Computed values

Q: What does PET-MAD-S 1.6 (machine-learned potential) give for WHfN2 (space group P-6, No. 174) (remark: without LO-TO splitting)?
A: The maximum zone-center phonon frequency (no LO-TO splitting) is 716 cm^-1.

Q: What does r2SCAN+D3(BJ)-ATM give for PNbO4 (space group Cmcm) (remark: without LO-TO splitting)?
A: The maximum zone-center phonon frequency (no LO-TO splitting) is 1069 cm^-1.

Experimentally, LiNbO3 (R-3) has a highest zone-centre phonon of 738 cm⁻¹ (powder, Raman scattering).
Task: estimate the DFT-PBE result for LiNbO3 (space group R3m) (remark: without LO-TO splitting).
Answer: maximum zone-center phonon frequency (no LO-TO splitting) 694 cm^-1

Experiment gives unstrained LiH (Fm-3m) a highest zone-centre phonon of 590.4 cm⁻¹ (zone-centre TO phonon).
Q: What does DFT-PBEsol give for rock-salt LiH ((001) biaxial strain, ε = +1%) (remark: without LO-TO splitting)?
A: The maximum zone-center phonon frequency (no LO-TO splitting) is 647 cm^-1.

Q: What does PET-OMat-S (machine-learned potential) give for PbZrSr2O6 (space group P4/mmm, No. 123) (constrained to the Ba2ZrPbO6 lattice) (remark: without LO-TO splitting)?
A: The maximum zone-center phonon frequency (no LO-TO splitting) is 689 cm^-1.

Q: What does DFT-PBEsol give for Al2PAs (space group R3m, No. 160) (+1.2% shear, axes [0001] and [1-100]) (remark: without LO-TO splitting)?
A: The maximum zone-center phonon frequency (no LO-TO splitting) is 416 cm^-1.

Q: What does PET-OMat-S+D3(BJ) (machine-learned potential) give for VTi2ZrO8 (space group Cm, No. 8) (remark: without LO-TO splitting)?
A: The maximum zone-center phonon frequency (no LO-TO splitting) is 848 cm^-1.

Task: estimate the PET-OMAD-S (machine-learned potential) result for B2Al2N3P (space group Pmm2) (remark: without LO-TO splitting).
Answer: maximum zone-center phonon frequency (no LO-TO splitting) 944 cm^-1

Q: What does MACE-MPA-0 (machine-learned potential) give for CaPbRu2O6 (space group I-42m) (remark: without LO-TO splitting)?
A: The maximum zone-center phonon frequency (no LO-TO splitting) is 581 cm^-1.

Task: estimate the EAM (force field) result for AlCu2Ti (space group P4/mmm, No. 123) (remark: without LO-TO splitting).
Answer: maximum zone-center phonon frequency (no LO-TO splitting) 300 cm^-1

Task: estimate the MACE-MPA-0 (machine-learned potential) result for Hf2GeSiO8 (space group Cmmm, No. 65) (remark: without LO-TO splitting).
Answer: maximum zone-center phonon frequency (no LO-TO splitting) 802 cm^-1

Task: estimate the vdW-DF-C09 result for alpha-Ti (remark: without LO-TO splitting).
Answer: maximum zone-center phonon frequency (no LO-TO splitting) 193 cm^-1

Task: estimate the SevenNet-0 (machine-learned potential) result for AlInMgO4 (space group R3m, No. 160) (uniaxially strained by +2% along [1-100]) (remark: without LO-TO splitting).
Answer: maximum zone-center phonon frequency (no LO-TO splitting) 672 cm^-1

Q: What does DFT-PBEsol give for Ti2HfSiO8 (space group Pmm2, No. 25) (remark: without LO-TO splitting)?
A: The maximum zone-center phonon frequency (no LO-TO splitting) is 822 cm^-1.

Q: What does SevenNet-l3i5 (machine-learned potential) give for NbTaLi2S6 (space group P4/m, No. 83) (remark: without LO-TO splitting)?
A: The maximum zone-center phonon frequency (no LO-TO splitting) is 375 cm^-1.

Experiment gives unstrained InAs (F-43m) a highest zone-centre phonon of 221.8 cm⁻¹ (polycrystal, 295 K, micro-Raman).
Task: estimate the DFT-PBE result for zinc-blende InAs (space group F-43m) (-2% biaxial strain in the (001) plane) (remark: without LO-TO splitting).
Answer: maximum zone-center phonon frequency (no LO-TO splitting) 207 cm^-1